According to PET-OMat-S (machine-learned potential), hexagonal ordered W0.5Mo0.5Co3 [P-6m2] (under an applied pressure of 15 GPa) has a V/N of 10.9 Å^3/atom.
According to CHGNet 0.3.0 (machine-learned potential), orthorhombic O4 Sb1 Ta1 [Cmmm] has a V/N of 13.9 Å^3/atom. When O4 Sb1 Ta1 (Pnna) is measured, the volume is 13.37 Å³/atom (diffraction).
According to DFT (PBE), monoclinic CoP2O6 (cobalt(II) metaphosphate) [C2/c] has a ⟨dNN⟩ (Co site, 4-fold coordination) of 2.054 Å.
At the r²SCAN+D3(BJ)+SOC level, C15 TaV2 (-1% [001] uniaxial strain) shows a mean density of states in a window of roughly ±0.2 eV centred on EF of 1.272 states/eV per atom, a strain energy of 0.649 meV/atom and a tension-positive uniaxial stress of -1.527 GPa.
According to DFT (r2SCAN), InBAsSb [R3m] has a lattice parameter a of 3.997 Å, a unit cell dimension c of 20.16 Å, a crystal density of 5.754 g cm⁻³ and an average nearest-neighbor distance of 2.280 Å.
At the r²SCAN+rVV10 level, trigonal Al3 Bi1 La2 O9 [P-3m1] (remark: doubtful) shows a me* of 0.45 m0.
According to DFT (PBEsol), a freestanding sheet of MgI2 (magnesium diiodide) has an ionization energy of 6.38 eV.
At the DFT (PBEsol) level, Ti3Ga [I4/mmm] shows a crystal density of 5.604 g cm⁻³, an average nearest-neighbor distance of 2.740 Å, a lattice parameter a of 3.875 Å, a unit cell dimension c of 8.420 Å and a shortest Ga–X distance (X any atom) of 2.740 Å.